{"compound": "Ca4BiTe2Br", "space_group": "I4/mmm", "system": "pressurized to 1.5 GPa", "method": "HSE06 hybrid DFT", "remark": "without LO-TO splitting", "highest zone-center phonon frequency [cm⁻¹]": 191}
{"compound": "GeZr2C3", "space_group": "P3m1", "method": "r2SCAN meta-GGA", "formation energy [eV per atom]": -0.09}
{"compound": "Ga2Te3", "space_group": "Cm", "method": "r2SCAN meta-GGA", "highest zone-centre vibration of the computed cell [cm⁻¹]": 228.0}
{"compound": "LaIrZn", "space_group": "P-6m2", "method": "r2SCAN meta-GGA", "density of states within about 0.2 eV of the Fermi level [states/eV per atom]": 0.449, "mean Fermi velocity [10⁵ m/s]": 4.416}
{"compound": "LaYS2", "space_group": "R3m", "method": "DFT (PBEsol)", "elastic constant C13 [GPa]": 68.81, "elastic constant C33 [GPa]": 157.7, "elastic constant C44 [GPa]": 66.35, "Drude plasma energy (mean over directions) [eV]": 2.634, "Drude plasma energy (in the basal plane) [eV]": 2.898, "Drude plasma energy (along c) [eV]": 2.006}
{"compound": "TiTaNb4N6", "space_group": "P-6m2", "method": "PET-MAD-S 1.6 (machine-learned potential)", "lowest optical phonon at the zone centre (negative if imaginary) [cm⁻¹]": 83.60}
{"compound": "SrZn2Ge2", "space_group": "C2/m", "method": "r2SCAN meta-GGA", "remark": "doubtful", "Drude plasma energy (mean over directions) [eV]": 1.701}
{"compound": "MgHf2Sn", "space_group": "P4/mmm", "method": "PET-OMAD-S (machine-learned potential)", "remark": "without LO-TO splitting", "highest zone-center phonon frequency [cm⁻¹]": 259}
{"compound": "CdSn4S5", "space_group": "R-3m", "method": "HSE06 hybrid DFT", "formation energy [eV per atom]": -0.40}
{"compound": "IrO2", "space_group": "Pa-3", "method": "rev-vdW-DF2", "density of states within about 0.4 eV of the Fermi level [states/eV per atom]": 0.635}
{"compound": "NiAuIn", "space_group": "Imma", "system": "+2% uniaxial strain parallel to [010]", "method": "DFT (PBEsol)", "remark": "without LO-TO splitting", "highest zone-center phonon frequency [cm⁻¹]": 251}
{"compound": "Zn2Al", "space_group": "Cmcm", "method": "SOGGA", "density of states within about 0.4 eV of the Fermi level [states/eV per atom]": 0.299}
{"compound": "Cd3Zn3SeTe5", "space_group": "P3m1", "system": "pressurized to 1.5 GPa", "method": "Stillinger-Weber (force field)", "remark": "without LO-TO splitting", "highest zone-center phonon frequency [cm⁻¹]": 296}
{"compound": "YIn3GaN5", "space_group": "R3m", "method": "PET-OMAD-S (machine-learned potential)", "bulk modulus [GPa]": 131}
{"compound": "In2GaAsSb2", "space_group": "P3m1", "system": "+1.5% biaxial strain in the (0001) plane", "method": "rev-vdW-DF2", "remark": "doubtful: the cell isn't fully relaxed", "volume [Å³ per atom]": 32.8}
{"compound": "MgScCu4", "space_group": "F-43m", "method": "MS-B86bl", "computed band gap [eV]": 0.00}
{"compound": "YTi5Al4", "space_group": "P4/mmm", "method": "DFT (PBEsol)", "bulk modulus [GPa]": 103}
{"compound": "LiTl2AlCl6", "space_group": "Fm-3m", "method": "DFT (PBEsol)", "mean electronic relative permittivity": 4.045, "long-wavelength refractive index (mean over directions)": 2.011, "birefringence (extraordinary less ordinary index)": 0.000, "lowest optical phonon at the zone centre (negative if imaginary) [cm⁻¹]": -26.00}
{"compound": "TiSi2", "space_group": "P6422", "method": "DFT-LDA", "formation energy [eV per atom]": -0.65, "lab value": "TiSi2 (orthorhombic, Fddd): formation enthalpy -42.9 kcal/mol"}
{"compound": "LiNaAl2S4", "space_group": "I-4", "method": "DFT-LDA", "remark": "doubtful: it includes the strain energy of another functional's geometry", "formation energy [eV per atom]": -1.32}
{"compound": "YZn3", "space_group": "Pm-3m", "method": "DFT (PBEsol)", "computed band gap [eV]": 0.00}
{"compound": "LuMoO4F", "space_group": "P-1", "method": "DFT (PBEsol)", "mean electron effective mass [electron masses]": 1.84}
{"compound": "MgAl2O4 spinel", "system": "-1.5% uniaxial strain parallel to [111]", "method": "HSEsol", "computed band gap [eV]": 7.10}
{"compound": "NaZnSH", "space_group": "R-3m", "system": "at the lattice parameters of NaZnSeH", "method": "HSE06 hybrid DFT", "computed smallest direct gap [eV]": 3.262}
{"compound": "Ca2MgN6C6O6", "space_group": "R-3", "method": "DFT (PBEsol)", "elastic constant C13 [GPa]": 20.54, "elastic constant C33 [GPa]": 95.60, "elastic constant C44 [GPa]": 14.43, "Poisson's ratio (Hill average)": 0.278}
{"compound": "high-pressure clinoenstatite (MgSiO3)", "space_group": "C2/c", "system": "-1.5% biaxial strain parallel to (001)", "method": "rigid-ion Morse (force field)", "remark": "without LO-TO splitting", "highest zone-center phonon frequency [cm⁻¹]": 1007, "lab value": "unstrained MgSiO3 (R-3): highest zone-centre phonon 802 cm⁻¹ (powder, 293 K, Raman spectroscopy)"}
{"compound": "SnAs", "space_group": "C2/m", "method": "PET-OMat-S (machine-learned potential)", "remark": "doubtful: it includes the strain energy of another functional's geometry", "formation energy [eV per atom]": -0.04}
{"compound": "CdPbSSe", "space_group": "P3m1", "system": "at the lattice parameters of CdHgSSe", "method": "PET-OMat-S (machine-learned potential)", "remark": "without LO-TO splitting", "highest zone-center phonon frequency [cm⁻¹]": 298}
{"compound": "NaCdP", "space_group": "F-43m", "method": "MACE-MPA-0 (machine-learned potential)", "volume [Å³ per atom]": 21.9}
{"compound": "Mg2PtSi", "space_group": "P63/mmc", "method": "HSE06 hybrid DFT", "density of states within about 0.2 eV of the Fermi level [states/eV per atom]": 0.178}
{"compound": "Sc2InYN4", "space_group": "Cmmm", "method": "M06", "computed band gap [eV]": 2.52}
{"compound": "Pd3Ga", "space_group": "Pm-3m", "method": "DFT-LDA", "lowest optical phonon at the zone centre (negative if imaginary) [cm⁻¹]": 121.2}